Calculated properties

Crystal, Symmetry, Case, experiment, Theory, Remark, E_form [eV per atom]
La2Ag4PbGa, No. 166, -, -, DFT (LDA), -, -0.31
ScBN2, No. 189, -, -, DFT (LDA), doubtful: it includes the strain energy of another functional's geometry, -1.16
L12-ordered Fe3Pd, -, -, -, DFT-PBEsol, -, 0.10
GeSiCSn, No. 156, -, -, DFT-PBE, -, 0.41
IrCoSi2, No. 31, -, -, DFT-PBEsol, -, -0.65
YGa5N6, No. 10, -, -, PET-OMAD-S (machine-learned potential), -, -0.40
HoFe2Ni2Si2, Pnnm, -, -, DFT-PBE, -, -0.54
Bi2InSbTe6, R3m, -, -, PBE+D3(BJ), -, -0.20
BaSrZr2O6, No. 38, Amm2 symmetry before relaxation, -, revPBE, doubtful: it includes the strain energy of another functional's geometry, -3.11
CsRbAgBiCl6, No. 216, -, -, TPSS, -, -1.35
TaCrC2, No. 166, -, -, DFT-PBE, doubtful: it includes the strain energy of another functional's geometry, -0.19
HfTiN2, No. 129, -, -, MACE-MPA-0 (machine-learned potential), -, -1.79
HfMoN2, P-3m1, -, -, DFT-PBE, doubtful, -0.80
In3Ga3WO12, No. 146, -, -, revTPSS, -, -1.73
YAlN2, No. 156, -, -, revPBE, -, -1.28
Pd6Si2Ge, No. 143, -, -, revTPSS, doubtful: it includes the strain energy of another functional's geometry, -0.71
In2Al2AsSb3, R3m, -, -, DFT (LDA), -, -0.13
RuRhNi2Al4, No. 166, -, -, SevenNet-0 (machine-learned potential), -, -0.81
TaMoS2Se2, No. 156, -, -, SCAN, doubtful: it includes the strain energy of another functional's geometry, -0.88
neodymium oxyselenide, No. 164, -, -, r2SCAN+D3(BJ), -, -3.38
Sn2GeSeTe2, No. 164, -, -, DFT-PBEsol, -, -0.27
germanium(II) selenide, No. 72, -, GeSe (Pnma): formation enthalpy = -50.3 kJ/mol (298.15 K), rev-vdW-DF2, -, -0.15
In3P2As, No. 44, -, -, DFT-PBE, -, -0.23
Hf7NbC4, No. 160, -, -, DFT-PBEsol, doubtful: it includes the strain energy of another functional's geometry, -0.70
Cu2ZnSnS4, Pmn21, -, "Cu2ZnSnS4 (I-4): formation enthalpy = -0.606 eV per atom (at 298 K, by reaction calorimetry from simple sulphides)", DFT (LDA), -, -0.59
sodium bismuth disulfide, No. 65, -, -, DFT (LDA), doubtful: it includes the strain energy of another functional's geometry, -0.82
WMoO6, No. 123, -, -, DFT-PBE, -, -1.98
ScBr2, No. 225, -, -, DFT-PBE, -, -1.29
TaMoN2, No. 187, -, -, revTPSS, -, -0.73
InSbPAs, Pmm2, -, -, DFT-PBE, -, 0.01
HgPbF6, P4/mmm, -, -, PBE+D3, doubtful: it includes the strain energy of another functional's geometry, -1.65
WMo, No. 166, -, -, DFT-PBEsol, -, 0.40